Simulation summary

At the DFT-LDA level, W₂MnFe in P4/mmm, no. 123 shows an electronic DOS in a window of about ±0.2 eV centered on the Fermi energy of 1.226 states/eV per atom, a spin polarisation near the Fermi level of 40.59 % and a max. atomic spin moment ms of 1.638 μ_B.
Experiment gives GaP (F-43m) a bulk modulus of 88.7 GPa. According to MACE-MPA-0 (machine-learned potential), wurtzite GaP in P63mc has a B0 of 81 GPa.
According to PBE+U, VP₃O₉ in Cc, no. 9 has a volume per atom of 13.1 Å3/atom.
At the DFT-LDA level, ordered HgSe₀.₅S₀.₅ in P-4m2, no. 115 (-2.4% (100) biaxial strain) shows a c-axis lattice parameter of 5.821 Å, a crystallographic density Dx of 8.214 g cm⁻³, a ⟨dNN⟩ of 2.543 Å, a shortest Hg nearest-neighbour distance of 2.522 Å, a d_max from Hg to its first coordination shell of 2.612 Å and an ε⊥ (normal to the (100) plane) of 2.644 %.